GaBP2 (space group P-4m2), at 1.5 GPa
functional: PET-OMat-S (machine-learned potential)
mean lattice thermal conductivity at 300 K: 74.68 W/(m K)
lattice thermal conductivity across the c axis at 300 K: 81.84 W/(m K)
lattice thermal conductivity along the c axis at 300 K: 60.37 W/(m K)
mean lattice thermal conductivity at 300 K with a single isotope of each element: 81.79 W/(m K)

half-Heusler HfPtGe (space group F-43m)
functional: DFT-LDA
hole mass (harmonic mean over directions): 0.323 m_e
shear modulus (Hill average): 67.71 GPa
Young's modulus (Hill average): 179.8 GPa
elastic constant C11: 238.3 GPa
elastic constant C12: 141.8 GPa

zinc blende aluminum phosphide (space group F4̄3m)
functional: DFT (PBEsol)
volume: 20.5 Å³/atom

BaMg2Sb2 (space group P-3m1)
functional: DFT (PBEsol)
mean electron effective mass: 0.32 m_e

L10 GaTi (space group P4/mmm)
functional: DFT (PBEsol)
density of states within about 0.2 eV of the Fermi level: 0.696 states/eV per atom
mean Fermi velocity: 4.239 10⁵ m/s
shear modulus (Hill average): 76.16 GPa
Young's modulus (Hill average): 191.0 GPa
elastic constant C11: 214.1 GPa
elastic constant C12: 72.77 GPa

tetragonal titanium hydride, external pressure of 5 GPa
functional: r2SCAN meta-GGA
resistivity from phonons at 300 K (in the basal plane): 19.78 μΩ cm
resistivity from phonons at 300 K (along c): 18.29 μΩ cm
electron-phonon coupling constant λ: 0.224
electrons' mean free path at 300 K: 9.005 nm
observed: TiH2 (Fm-3m) at ambient pressure: resistivity 71 μΩ cm (polycrystal, 298 K, AC impedance at 10 Hz)

Ru-Ti compound RuTi (space group Pm3̄m), in the RuAl lattice
functional: PW91
elastic constant C44: 106.1 GPa
Drude plasma energy (mean over directions): 5.304 eV
resistivity times mean free path, ρλ (mean over directions): 13.17 10⁻¹⁶ Ω m²
Poisson's ratio (Hill average): 0.309
longitudinal speed of sound in a polycrystal: 7.164 km/s
transverse speed of sound in a polycrystal: 3.768 km/s

Ca-Cd-Hg compound Ca₃CdHg₂ (space group P3̄m1)
functional: PET-OMAD-S (machine-learned potential)
volume: 26.0 Å³/atom

B3 beryllium sulfide, external pressure of 3 GPa
functional: DFT-LDA
hole mass (harmonic mean over directions): 0.443 m_e

MgO (space group Fm-3m), +2% biaxial strain in the (111) plane, other dimensions held
functional: HSE06@PBE
calculated smallest direct gap: 6.010 eV
observed: unstrained MgO (cubic, Fm-3m): band gap 7.5 eV

cubic potassium antimonide
functional: DFT (PBEsol)
lattice constant a: 8.398 Å
density: 2.680 g/cm³
mean distance to the nearest neighbour: 3.637 Å
observed: a = 8.493 Å (cubic, BiF3 type), density 2.59 g/cm³ (cubic, X-ray density)

hexagonal close-packed zinc, (0001)-plane biaxial strain: -1.2%
functional: PBEsol+D3(BJ)
resistivity times mean free path, ρλ (along c): 6.565 10⁻¹⁶ Ω m²
mean in-plane stress, positive in tension: -3.291 GPa

HfNiGe (hafnium nickel germanide) (space group F4̄3m)
functional: PET-OMat-S (machine-learned potential)
remark: without LO-TO splitting
highest zone-center phonon frequency: 237 cm-1

TaNbSi (tantalum niobium silicide) (space group P3m1)
functional: r2SCAN meta-GGA
elastic Debye temperature: 268.0 K

β-H₂CdO₂
functional: DFT-LDA
volume: 9.2 Å³/atom
observed: H2CdO2 (Cm): volume 9.85 Å³/atom (diffraction)

IrAgCu2 (space group I-4m2)
functional: DFT (PBE)
calculated band gap: 0.00 eV

cubic strontium fluoride, (001)-plane biaxial strain: -2.4%
functional: PW91
calculated smallest direct gap: 7.242 eV

SrWSe₄ (strontium tungsten selenide) (space group I4₁/a)
functional: r²SCAN+rVV10
hole mass (harmonic mean over directions): 0.985 m_e

TiWC (titanium tungsten carbide) (space group P3m1)
functional: DFT (PBEsol)
density of states within about 0.2 eV of the Fermi level: 0.345 states/eV per atom
mean Fermi velocity: 2.228 10⁵ m/s
shear modulus (Hill average): 125.0 GPa
Young's modulus (Hill average): 322.6 GPa
elastic constant C11: 475.1 GPa
elastic constant C12: 171.1 GPa

ScYAl2N4 (space group P4mm)
functional: DFT (PBE)
calculated band gap: 0.23 eV

NbVCN (space group Pmm2)
functional: DFT (PBEsol)
remark: without LO-TO splitting
highest zone-center phonon frequency: 635 cm-1

MgTiB4 (space group Pmmm)
functional: DFT-LDA
density of states within about 0.4 eV of the Fermi level: 0.264 states/eV per atom
shear modulus (Hill average): 200.2 GPa
Young's modulus (Hill average): 458.3 GPa
highest zone-centre vibration of the computed cell: 895.4 cm⁻¹
Poisson's ratio (Hill average): 0.145
longitudinal speed of sound in a polycrystal: 11.41 km/s

BAl₂P₂As (space group P3m1)
functional: rSCAN
hole mass (harmonic mean over directions): 0.289 m_e

rock salt yttrium monoselenide (space group Fm3̄m), (001)-plane biaxial strain: -1%
functional: r2SCAN meta-GGA
resistivity times mean free path, ρλ (in the basal plane): 10.58 10⁻¹⁶ Ω m²
resistivity times mean free path, ρλ (along c): 10.81 10⁻¹⁶ Ω m²
energy relative to the unstrained cell: 3.564 meV/atom
mean in-plane stress, positive in tension: -2.448 GPa

ScGaAl₂N₄ (scandium gallium aluminum nitride) (space group P4mm)
functional: PET-MAD-S 1.6 (machine-learned potential)
formation energy: -1.28 eV/atom

B2 PdCu (space group Pm-3m), -1% uniaxial strain along [110]
functional: MACE-MPA-0 (machine-learned potential)
remark: without LO-TO splitting
highest zone-center phonon frequency: 200 cm-1

rock salt zirconium carbide, (001)-plane biaxial strain: +3%
functional: DFT (PBE)
resistivity times mean free path, ρλ (along c): 31.69 10⁻¹⁶ Ω m²

CdHgZnTe₃ (cadmium mercury zinc telluride) (space group P3m1), in the MgHgZnTe₃ lattice
functional: DFT (PBEsol)
mean distance to the nearest neighbour: 2.717 Å
mean distance from the Cd site to its 4 nearest neighbours: 2.781 Å

ZrSiC₂ (space group P3m1), under uniaxial strain of +1.2% in the [112̄0] direction
functional: r2SCAN meta-GGA
lattice constant a: 3.384 Å
lattice constant c: 5.381 Å
density: 4.429 g/cm³
mean distance to the nearest neighbour: 1.951 Å
shortest distance from Si to its first shell of neighbours: 1.850 Å
longest distance from Si to its first shell of neighbours: 2.032 Å

boron nitride (space group P6̄m2)
functional: rev-vdW-DF2
elastic constant C33: 34.89 GPa
elastic constant C44: 5.85 GPa
Poisson's ratio (Hill average): 0.220
observed: BN (F-43m): Poisson's ratio 0.12 (single crystal, dense-aggregate value from single-crystal elastic constants)

rock salt hafnium carbide (space group Fm3̄m), under uniaxial strain of +3% in the [001] direction
functional: DFT (PBEsol)
lowest optical phonon at the zone centre (negative if imaginary): 365.4 cm⁻¹
resistivity from phonons at 300 K (in the basal plane): 14.15 μΩ cm
resistivity from phonons at 300 K (along c): 17.13 μΩ cm
electron-phonon coupling constant λ: 0.196
electrons' mean free path at 300 K: 21.01 nm
observed: unstrained HfC (Fm-3m): resistivity 37 μΩ cm (298 K); unstrained HfC (cubic (A1), Fm-3m): resistivity 37 μΩ cm

A15 Ta3Au (space group Pm-3n)
functional: DFT-LDA
density of states within about 0.2 eV of the Fermi level: 1.379 states/eV per atom